Calculated properties

When the (001) surface of K2NiF4-type K2CoF4 (space group I4/mmm) (19.6 Å film) is calculated with DFT (PBEsol), the density of states within about 0.2 eV of the Fermi level is 0.698 states/eV per atom, the spin polarisation near the Fermi level is -99.97 % and the largest spin moment on one atom is 2.615 μB.
When the (100) facet of Mo2CoB2 (space group Immm) (6.3-Å-thick slab) is calculated with DFT (PBEsol), the density of states within about 0.2 eV of the Fermi level is 0.670 states/eV per atom.
When Ni5O8 (space group C2/m) is calculated with DFT (PBEsol) (remark: not the ground state), the net moment is 0.21 μB/atom.
We ran PBEsol+D3 on the (100) surface of Ga2BN2P (space group Imm2) (9.6 Å film) (remark: doubtful: it includes the strain energy of another functional's geometry) and found that its surface energy is 1.56 J/m2.
When Ca2MgTe2S (space group Immm) is calculated with SevenNet-0 (machine-learned potential), the shear modulus (Hill average) is 22.04 GPa, the Young's modulus (Hill average) is 56.50 GPa, the highest zone-centre vibration of the computed cell is 240.0 cm⁻¹, the Poisson's ratio (Hill average) is 0.281, the longitudinal speed of sound in a polycrystal is 4.342 km/s and the transverse speed of sound in a polycrystal is 2.394 km/s.
When the (100) facet of orthorhombic AgInSe2 (11.0-Å-thick slab) is calculated with HSE06 hybrid DFT, the surface energy is 0.30 J/m2.
We ran optB86b-vdW on the (001) facet of KAu3Sn3 (space group Pmmn) (9.3-Å-thick slab) and found that its work function is 4.44 eV.
We ran r2SCAN meta-GGA on the (110) surface of Cs2KCrBr6 (space group Fm-3m) (7.9 Å film) and found that its ionization energy is 6.02 eV.
We ran r2SCAN+rVV10 on a neutral Hf vacancy (next to 6 S) in Hf3Zr2S6Se4 (space group P3m1) (45-atom cell, from the pure elements) (remark: doubtful: it includes the strain energy of another functional's geometry) and found that its defect formation energy is 7.86 eV.
We ran BEEF-vdW on As_{Ta} (site 2 of 2) in 6R-TaS2 (space group R3m) (1 of 8 replaced) and found that its density of states within about 0.4 eV of the Fermi level is 0.367 states/eV per atom.
We ran HSE06 hybrid DFT on the (100) facet of Ru2Rh3Pt4 (space group C2/m) (10.9-Å-thick slab) and found that its density of states within about 0.2 eV of the Fermi level is 0.969 states/eV per atom.
We ran MACE-MPA-0 (machine-learned potential) on the (100) facet of LaScTiIr2 (space group I-4m2) (8.5-Å-thick slab) and found that its surface energy is 1.23 J/m2.
When the (11-20) surface of TiNbAlN (space group P-6m2) (6.0 Å film) is calculated with r2SCAN meta-GGA, the mean distance to the nearest neighbour is 2.193 Å, the distance between the film's outermost nuclei is 4.463 Å and the shortest distance between two atoms is 1.923 Å.
We ran DFT (PBEsol) on the (110) facet of Au8Zn2Sn (space group C2/m) (7.7-Å-thick slab) and found that its density of states within about 0.2 eV of the Fermi level is 0.321 states/eV per atom.
When rocksalt YN (space group Fm-3m) is calculated with DFT (PBEsol), the volume is 14.3 Å³/atom. Experiment gives it a volume of 14.65 Å³/atom (diffraction).
We ran SCAN+rVV10 on the (010) facet of MgY2Te4 (space group C2/m) (10.6-Å-thick slab) and found that its ionization energy is 5.37 eV.
When the (101) facet of Zr6C2N (space group P4_2/mnm) (9.5-Å-thick slab) is calculated with HSE06 hybrid DFT (remark: doubtful: it includes the strain energy of another functional's geometry), the surface energy is 2.49 J/m2.
We ran DFT (PBEsol) on BaPdO3 (space group P6_3mc) and found that its mean electron mass is 1.50 m_e.
We ran r2SCAN meta-GGA on a neutral Cs vacancy (next to 6 H) in Cs5H4Br (space group C2/m) (30-atom cell) and found that its theoretical widest gap near the Fermi level is 3.265 eV and its theoretical gap between filled and empty levels is 0.000 eV.
We ran BEEF-vdW on a slab cut parallel to the (11-20) plane of LaAg2Zn (around 11 Å in thickness, indices relative to the ordered structure's axes) and found that its work function is 3.82 eV.
When Sc3Pd12Sn (space group P4/mmm) is calculated with rMS-RPBEl, the density of states within about 0.4 eV of the Fermi level is 0.641 states/eV per atom.
We ran r2SCAN meta-GGA on Ga_{Zn} in AuCu2Zn (space group P4/mmm) (1 of 8 replaced) and found that its substitution energy is 0.13 eV.
We ran DFT (PBEsol) on TiVO3 (space group R-3) and found that its largest spin moment on one atom is 1.504 μB.
We ran r2SCAN meta-GGA on V_{Se}[0] in Fr2ZnSe2 (space group Ibam) (relative to the pure elements, supercell of 30 atoms) and found that its defect formation energy is 3.74 eV.